First-principles data

According to AM05, BaCuSi (space group P63/mmc) has a V/N of 24.3 Å³/atom.
At the SevenNet-0+D3(BJ) (machine-learned potential) level, zircon-type LuO4V (space group I41/amd) shows a V/N of 12.8 Å³/atom. In the lab, LuO4V (I41/amd) shows a volume of 12.80 Å³/atom (298 K, diffraction).
According to DFT-LDA, H6IrKNaRb (space group F-43m) has a V/N of 13.6 Å³/atom.
According to PET-OMat-S (machine-learned potential), ordered Hf0.5Zr2.5Rh2Cu (space group I4mm) (+3% biaxial strain in the (110) plane) has a V/N of 17.6 Å³/atom.
At the DFT (PBEsol) level, ordered Ba0.5Ca0.5Te (space group P4/mmm) shows a V/N of 37.1 Å³/atom.
At the r2SCAN+SOC level, InGa2AsSb2 (space group P3m1) shows a V/N of 28.9 Å³/atom.
According to r2SCAN meta-GGA, InGa5P3As3 (space group P3m1) has a V/N of 22.4 Å³/atom.
At the DFT (PBEsol) level, ordered Sc0.5Ga0.5N (space group P3m1) shows a V/N of 12.8 Å³/atom.
According to r2SCAN+D3(BJ)-ATM, AlN3Y2 (space group Immm) has a V/N of 12.6 Å³/atom.
At the DFT-LDA level, ordered Cs0.5Rb0.5LiS (space group P4mm) shows a V/N of 22.7 Å³/atom.
At the DFT (PBEsol) level, Al6As2PSb3 (space group P3m1) (+1.5% biaxial strain in the (0001) plane) shows a V/N of 26.1 Å³/atom.
According to BEEF-vdW, SeTaTi (space group P4/nmm) has a V/N of 19.3 Å³/atom.
According to MS1, AlLuO3 (space group R32) has a V/N of 11.0 Å³/atom.
At the TM level, Be3S2Se2Zn (space group R3m) (-4.5% biaxial strain in the (0001) plane) shows a V/N of 15.7 Å³/atom.
At the WC level, InMo3 (space group Pm-3n) shows a V/N of 16.5 Å³/atom.
According to PET-OMat-S (machine-learned potential), ordered P2Se0.5Te2.5 (space group C2/m) has a V/N of 26.3 Å³/atom.